Calculated properties

DFT-PBEsol run on rock-salt zirconium(III) nitride, (001) plane strained biaxially by -2% finished: volume = 11.4 Å³/atom; vs measured: unstrained ZrN (Fm-3m): volume 11.99 Å³/atom (diffraction)
WC run on orthorhombic iron diselenide, (100) plane strained biaxially by +1.2% finished: calculated smallest direct gap = 0.930 eV
PBE0 run on cuprite red copper oxide finished: calculated band gap = 2.72 eV; vs measured: band gap 2.17 eV (cuprite, single crystal, 1.2 K, optical absorption)
DFT (r2SCAN) run on B1 lithium chloride, under biaxial strain of +3% in the (110) plane, other dimensions fixed finished: calculated smallest direct gap = 6.987 eV; vs measured: unstrained LiCl (Fm-3m): band gap 9.33 eV
PET-OMAD-S (machine-learned potential) run on rutile tin(IV) oxide (P42/mnm), (001) plane strained biaxially by -4.5% finished: energy relative to the unstrained cell = 47.10 meV/atom, mean in-plane stress, positive in tension = -14.37 GPa
DFT (r2SCAN) run on stannite Cu2CdSiTe4 (I-42m) finished: volume = 28.0 Å³/atom
DFT-PBEsol run on Li2AuSn (F-43m), at 4 GPa finished: lattice constant a = 6.324 Å, density = 8.657 g/cm³, mean distance to the nearest neighbour = 2.738 Å, shortest distance from Sn to its first shell of neighbours = 2.738 Å, longest distance from Sn to its first shell of neighbours = 2.738 Å, change in volume = -5.180 %; vs measured: Li2AuSn (F-43m) at ambient pressure: a = 6.438 Å (diffraction)
DFT (r2SCAN) run on Ni3PdIn2 (P-6m2) finished: resistivity times mean free path, ρλ (along c) = 15.57 10⁻¹⁶ Ω m²
SCAN run on ZrWC2 (P-6m2) finished: calculated band gap = 0.00 eV
DFT (r2SCAN) run on WTa3 (P4/mmm) finished: resistivity times mean free path, ρλ (in the basal plane) = 5.072 10⁻¹⁶ Ω m², resistivity times mean free path, ρλ (along c) = 6.344 10⁻¹⁶ Ω m²
DFT-PBEsol run on KTaO3 (Pm-3m), at 6 GPa finished: bulk modulus = 230 GPa; vs measured: KTaO3 (cubic perovskite, Pm-3m) at ambient pressure: bulk modulus 235 GPa (adiabatic)
GW (G0W0@PBE) run on wurtzite SiGe (P63mc), +1.2% biaxial strain in the (0001) plane finished: calculated smallest direct gap = 0.686 eV
GW (G0W0@PBE) run on cubic distrontium silicide (Fm-3m) (remark: doubtful: the step to a band edge, which was taken from another method's bands, may not hold here) finished: calculated smallest direct gap = 0.789 eV
PET-OMat-S (machine-learned potential) run on GaAlBAs3 (P3m1), under biaxial strain of +3% in the (11-20) plane, other dimensions fixed finished: energy relative to the unstrained cell = 20.35 meV/atom, mean in-plane stress, positive in tension = 4.966 GPa
HSE06@PBE run on ordered Al0.25Ga0.75P (I-42m) finished: calculated smallest direct gap = 2.289 eV
DFT-PBEsol run on VMoC (R3m) finished: lowest optical phonon at the zone centre (negative if imaginary) = 209.9 cm⁻¹